Computed values

- chalcopyrite copper gallium sulfide: DFT-r2SCAN volume 19 Å³/atom [experiment: volume 18.72 Å³/atom (diffraction)]
- CuBe2BS4(101) slab (space group I-4): r2SCAN+rVV10 surface energy 1.0 J/m2
- Pb3LaTiNb3O14 (space group P1): DFT-r2SCAN bulk modulus 118 GPa
- LiAgAl2Te4 (space group I-4): HSE06+D3 formation energy -0.6 eV/atom
- Zn3In2F8 (space group C2/m): r2SCAN+rVV10 bulk modulus 23 GPa
- CsPrZnSeS2 (space group Cmcm), (010) surface: r2SCAN+rVV10 (remark: may be polar) surface energy 0.8 J/m2
- alphaII-vanadyl phosphate: r2SCAN+U density 3.37 g/cm³, energy above competing phases -65 meV/atom
- Ti3Mo4C7(10-11) slab (space group R-3m): DFT-r2SCAN surface energy 3.0 J/m2
- Mg11SnAs8 (space group P-3m1): r2SCAN+rVV10 density 3.78 g/cm³, energy above competing phases 48 meV/atom, cohesive energy 3.07 eV/atom
- (As2)(S6)2(As4O6)2(10-17) slab (space group R-3m): r2SCAN+rVV10 surface energy 0.1 J/m2
- Pt2In2As(0001) slab (space group P3m1): DFT-r2SCAN surface energy 0.5 J/m2
- Ba2SrCa2Ge2N6 (space group C2/m): DFT-r2SCAN magnetic moment 0.0 μB/atom
- Cs2CoTeO6 (space group P-3m1), temperature: 300: DFT-HSE06 (remark: without scattering by spins) lattice thermal conductivity in its best direction at 300 K by the Boltzmann equation in HSE06 11.98 W/(m K), mean lattice thermal conductivity with one isotope of each element at 300 K by the Boltzmann equation in HSE06 4.69 W/(m K), lattice thermal conductivity along a at 300 K by the Boltzmann equation in HSE06 0.87 W/(m K), lattice thermal conductivity along b at 300 K by the Boltzmann equation in HSE06 0.87 W/(m K), lattice thermal conductivity along c at 300 K by the Boltzmann equation in HSE06 11.98 W/(m K)
- β-V2O5 (space group P21/m), temperature: 300: r2SCAN+U+rVV10 lattice thermal conductivity along c at 300 K by the Boltzmann equation in r2SCAN+U 6.65 W/(m K) [experiment: V2O5 (Pmmn): thermal conductivity 4.4 W/(m K) (298 K)]
- Zn3AsP(112) slab (space group I4_1/acd): r2SCAN+rVV10 ionization potential 4.6 eV
- YbTe (space group Fm-3m): r2SCAN+rVV10 bulk modulus 45 GPa [experiment: bulk modulus 46 GPa]